Calculated properties

Within DFT (PBEsol), Ag3CuCo2Sn2 (R-3m) (remark: doubtful) is found to have a degree of spin polarisation around E_F of -19.37 % and a largest atomic spin magnetic moment of 0.317 μ_B.

Within hybrid DFT (HSE06), the point defect K_La (9-fold site) in La8As5P (I-4) (1 in 16) is found to have a density of states N(E) averaged over approximately E_F ± 0.4 eV of 0.659 states/eV per atom.

Within HISS, the point defect S_i (q = 0) in Zr4AsN2S (P-6m2) (32-atom cell) is found to have a density of states N(E) averaged over approximately E_F ± 0.4 eV of 0.325 states/eV per atom.

Within DFT (PBEsol), Pt2Sn3 (R-3c) is found to have a mean atomic volume of 22.6 Å^3/atom. As measured, Pt2Sn3 (P63/mmc) has a volume of 21.08 Å³/atom (diffraction).

Within optB86b-vdW, Ni6SiSb (P4/mmm) is found to have a density of states N(E) averaged over approximately E_F ± 0.4 eV of 0.634 states/eV per atom.

Ca3Sn5GeP6 (Cm) was studied in r²SCAN+rVV10, where its average distance from Ge to its 3 nearest neighbors equals 2.519 Å and its average distance from Sn to its 3 nearest neighbors equals 2.685 Å.

Within r²SCAN+rVV10, the (110) surface of Mn2Fe3Pt2Ni3 (P4mm) (3.7 Å film) (remark: not the ground state) is found to have a work function φ of 4.66 eV.

The point defect Pd_Ag in Sc4AgCu2Ga (R-3m) (1 in 4) was studied in DFT (PBEsol), where its density of states N(E) averaged over approximately E_F ± 0.4 eV equals 0.808 states/eV per atom.